Computed values

1. alpha-WB [I41/amd], (001) surface, sites: 2: RPA, on RPBE's structures E_ads^RPA(CO) -1.50 eV
2. BaTi4(PO4)6 [R-3], As on O's site: the study of a defect (r2SCAN, along one configuration coordinate) full width at half-maximum (FWHM) of the defect-related PL band at 300 K 0.62 eV, Huang–Rhys parameter S of the defect center 9.6
3. ordered ZnTe0.75Se0.25 [P-43m]: DFT-r2SCAN incompressibility 53 GPa
4. TaCuRb2S4 [Fddd]: DFT-r2SCAN cell volume per atom 28.6 Å³/atom; vs measured: volume 28.19 Å³/atom (diffraction)
5. AlLaCaO4 [I4mm]: DFT (LDA) E_form -3.57 eV atom⁻¹
6. Os3Hf3GeAs2 [P-62m]: DFT-r2SCAN cell volume per atom 16.2 Å³/atom
7. Nd2Ce2O7 [Fd-3m]: DFT-HSE06 (remark: 4f moments left out) net magnetic moment μ 0.00 Bohr magnetons per atom
8. Ga9Co3Y2 [Cmcm]: DFT-r2SCAN ρ_calc 7.56 g cm⁻³, energy above the lowest-energy combination of other phases -5 meV atom⁻¹, cohesive energy E_c 3.88 eV atom⁻¹, electronic DOS g(E_F) 0.35 per eV per atom
9. CdZn2O3 [Cmc21]: DFT-HSE06 calculated energy band gap 1.88 eV
10. ordered Hf0.5Zr0.5N [R-3m]: r2SCAN+rVV10 ρ_calc 10.51 g cm⁻³, energy above the lowest-energy combination of other phases 49 meV atom⁻¹, cohesive energy E_c 7.57 eV atom⁻¹, electronic DOS g(E_F) 0.31 per eV per atom
11. YKRb2F6 [P21/c]: DFT-r2SCAN net magnetic moment μ 0.00 Bohr magnetons per atom
12. Th3GeO8 [I-42m]: DFT-r2SCAN ρ_calc 8.75 g cm⁻³, energy above the lowest-energy combination of other phases 74 meV atom⁻¹, cohesive energy E_c 7.23 eV atom⁻¹